Benchmark for bct Sn (I4/mmm)

### Lattice constant a
| source | value | notes |
|---|---|---|
| expt. | 3.182 Å | diffraction |
| r2SCAN meta-GGA | 3.963 Å | calculated |
| DFT (PBEsol) | 3.882 Å | calculated |
| DFT-LDA | 3.491 Å | calculated |
| DFT (PBE) | 3.555 Å | calculated |

### Formation energy
| source | value | notes |
|---|---|---|
| expt. | -0.5 kcal/mol, or -0.0217 eV/atom | formation enthalpy, II |
| r2SCAN meta-GGA | 0.234 eV/atom | calculated |
| r2SCAN+rVV10 | 0.176 eV/atom | calculated |

### Volume
| source | value | notes |
|---|---|---|
| expt. | 29.51 Å³/atom | diffraction |
| DFT (PBEsol) | 26.21 Å³/atom | calculated |
| r2SCAN+rVV10 | 26.65 Å³/atom | calculated |
| revPBE | 28.84 Å³/atom | calculated |
| DFT (PBE) | 27.84 Å³/atom | calculated |
| rVV10 | 28.79 Å³/atom | calculated |
| DFT-LDA | 25.71 Å³/atom | calculated |
| r2SCAN-L | 27.7 Å³/atom | calculated |
| SevenNet-0 (machine-learned potential) | 27.94 Å³/atom | calculated |
| r2SCAN meta-GGA | 27.14 Å³/atom | calculated |
| r2SCAN+SOC | 27.22 Å³/atom | calculated |
| PBEsol+SOC | 26.4 Å³/atom | calculated |
| SevenNet-l3i5 (machine-learned potential) | 28.11 Å³/atom | calculated |
| LDA+SOC | 25.57 Å³/atom | calculated |
| GFN1-xTB (tight binding) | 19.77 Å³/atom | calculated |

### Lattice constant c
| source | value | notes |
|---|---|---|
| expt. | 5.831 Å | diffraction |
| DFT-LDA | 3.394 Å | calculated |
| DFT (PBEsol) | 3.434 Å | calculated |
| r2SCAN meta-GGA | 3.45 Å | calculated |
| DFT (PBE) | 4.389 Å | calculated |

### Bulk modulus
| source | value | notes |
|---|---|---|
| expt. | 56.65 GPa | body-centered tetragonal, high-pressure phase, extrapolated to zero pressure, diamond anvil XRD |
| LDA+SOC | 58.03 GPa | calculated |
| DFT (PBEsol) | 55.47 GPa | calculated |
| revPBE | 44.43 GPa | calculated |
| WC | 51.3 GPa | calculated |
| PBE+D3 | 47.48 GPa | calculated |
| rVV10 | 43.06 GPa | calculated |
| DFT-LDA | 56.58 GPa | calculated |
| SevenNet-l3i5 (machine-learned potential) | 44.94 GPa | calculated |
| PBE+D3(BJ) | 50.37 GPa | calculated |
| r2SCAN meta-GGA | 50.66 GPa | calculated |
| RPBE | 34.85 GPa | calculated |
| DFT (PBE) | 46.23 GPa | calculated |
| PET-OMAD-S (machine-learned potential) | 52.74 GPa | calculated |
| PET-MAD-S 1.6 (machine-learned potential) | 42.67 GPa | calculated |